First-principles data

Crystal & Symmetry & System & Method & Volume [Å³/atom] & measured \\
\hline
TiNiCoAl & F-43m & - & PET-OMat-S (machine-learned potential) & 12.6 & - \\
CdCN2 & R-3m & +1% biaxial strain in the (0001) plane & r2SCAN+D3(BJ)-ATM & 13.3 & unstrained CdCN2 (R-3m): volume 13.10 Å³/atom (diffraction) \\
Sr2Pt2GaGe & P4mm & - & optB86b-vdW & 23.8 & - \\
ZnAlAsS & R3m & - & PBEsol & 21.1 & - \\